PBEsol predicts that Co3Ir (#44) (+0.8% (001) biaxial strain) has a cell parameter a of 2.593 Å, a b lattice parameter of 8.204 Å, a length of lattice vector c of 4.362 Å, a mass per unit volume of 13.21 g/cm³, an average nearest-neighbour interatomic distance of 2.513 Å and a shortest Co–X distance (X in the first shell) of 2.510 Å.
r2SCAN gives H-type La2Si2O7 (#2) a cell parameter a of 6.820 Å, a b lattice parameter of 6.875 Å, a length of lattice vector c of 12.52 Å, a mass per unit volume of 5.090 g/cm³, an average nearest-neighbour interatomic distance of 1.765 Å and a shortest Si–X distance (X in the first shell) of 1.599 Å. Experiment gives it a = 6.811, b = 6.866, c = 12.502 Å (single crystal, single-crystal diffraction, on the paper's own axes). Experiment gives La2Si2O7 (monoclinic, P21/c) a density of 4.85 g/cm³.
r2SCAN gives ordered InTe0.5S0.5 (#46) a cell parameter a of 6.850 Å, a b lattice parameter of 8.376 Å, a length of lattice vector c of 8.321 Å, a mass per unit volume of 5.416 g/cm³, an average nearest-neighbour interatomic distance of 2.811 Å and a shortest In–X distance (X in the first shell) of 2.497 Å.
r2SCAN gives alpha-UH2O4 (+1% (100) biaxial strain) a cell parameter a of 4.212 Å, a b lattice parameter of 10.41 Å, a length of lattice vector c of 6.967 Å, a mass per unit volume of 6.606 g/cm³, an average nearest-neighbour interatomic distance of 1.323 Å and a (100) out-of-plane strain of -0.440 %. Experiment gives UH2O4 (Cmce) a = 4.242, b = 10.302, c = 6.868 Å (single crystal, single-crystal X-ray diffraction, on the paper's own axes). Experiment gives unstrained UH2O4 (α, Cmce) a density of 6.73 g/cm³.
HSE06+D3 gives Hf2TiSSe5 (P3m1) (+0.5% biaxial strain in the (0001) plane) a cell parameter a of 3.677 Å, a length of lattice vector c of 18.63 Å, a mass per unit volume of 6.329 g/cm³, an average nearest-neighbour interatomic distance of 2.598 Å, a shortest Se–X distance (X in the first shell) of 2.572 Å and a first-shell Se bond distance (max.) of 2.659 Å.
HSE06 gives NiPt2Zr3Ge3 (#156) (+0.5% (11-20) biaxial strain) a cell parameter a of 4.296 Å, a length of lattice vector c of 10.54 Å, a mass per unit volume of 9.311 g/cm³, an average nearest-neighbour interatomic distance of 2.588 Å, a shortest Pt–X distance (X in the first shell) of 2.631 Å and a first-shell Pt bond distance (max.) of 2.697 Å.
r2SCAN predicts that Bi2SnSr2 (#71) has a cell parameter a of 4.629 Å, a b lattice parameter of 7.735 Å, a length of lattice vector c of 9.731 Å, a mass per unit volume of 6.787 g/cm³ and an average nearest-neighbour interatomic distance of 3.348 Å.
r2SCAN gives NbTaZr (#156) (-1.2% (0001) biaxial strain) a cell parameter a of 4.698 Å, a length of lattice vector c of 3.024 Å, a mass per unit volume of 10.49 g/cm³, an average nearest-neighbour interatomic distance of 2.845 Å, a shortest Nb–X distance (X in the first shell) of 2.820 Å and a first-shell Nb bond distance (max.) of 3.024 Å.
r2SCAN gives Au6LaSi2 (#123) a cell parameter a of 4.443 Å, a length of lattice vector c of 8.546 Å, a mass per unit volume of 13.55 g/cm³, an average nearest-neighbour interatomic distance of 2.662 Å, a shortest La–X distance (X in the first shell) of 3.256 Å and a first-shell La bond distance (max.) of 3.363 Å.
r2SCAN gives Ag6GeSO8 (#141) (-0.5% (001) biaxial strain) a cell parameter a of 6.944 Å, a length of lattice vector c of 18.40 Å, a mass per unit volume of 6.587 g/cm³, an average nearest-neighbour interatomic distance of 1.860 Å, a shortest Ge–X distance (X in the first shell) of 1.766 Å and a first-shell Ge bond distance (max.) of 1.766 Å. Experimentally, unstrained Ag6GeSO8 (I41/amd) has a = 7.149, c = 18.063 Å (diffraction).
PBEsol predicts that BiMnO4 (#141) (parallel spins) has a cell parameter a of 7.217 Å, a length of lattice vector c of 6.382 Å, a mass per unit volume of 6.552 g/cm³ and an average nearest-neighbour interatomic distance of 1.815 Å.
r2SCAN gives Pd (Im-3m) a cell parameter a of 3.113 Å, a mass per unit volume of 11.72 g/cm³, an average nearest-neighbour interatomic distance of 2.696 Å and a min. NN distance for Pd of 2.696 Å. Experiment gives Pd (Fm-3m) a density of 12.03 g/cm³ (293 K).
PBEsol gives Al2Co2Ti (#160) (uniaxial strain ε = -1% along [0001]) a cell parameter a of 2.751 Å, a length of lattice vector c of 29.68 Å, a mass per unit volume of 5.628 g/cm³, an average nearest-neighbour interatomic distance of 2.452 Å, a shortest Co–X distance (X in the first shell) of 2.446 Å and a first-shell Co bond distance (max.) of 2.751 Å.
r2SCAN predicts that BiLaBa2O6 (#12) has a cell parameter a of 10.72 Å, a b lattice parameter of 6.204 Å, a length of lattice vector c of 6.271 Å, a mass per unit volume of 6.996 g/cm³, an average nearest-neighbour interatomic distance of 2.259 Å and a lattice angle β of the conventional cell of 125.1 °.
r2SCAN gives Ag3P11 (Cm) (-1.5% biaxial strain in the (001) plane) a cell parameter a of 12.83 Å, a b lattice parameter of 7.460 Å, a length of lattice vector c of 6.665 Å, a mass per unit volume of 3.924 g/cm³, an average nearest-neighbour interatomic distance of 2.244 Å and a shortest Ag–X distance (X in the first shell) of 2.468 Å. Experimentally, unstrained Ag3P11 (monoclinic, Cm) has a density of 3.88 g/cm³ (X-ray density, X-ray diffraction).
PBEsol gives LuGaH4F2 (I4/mmm) a cell parameter a of 5.297 Å, a length of lattice vector c of 8.243 Å and a mass per unit volume of 4.116 g/cm³.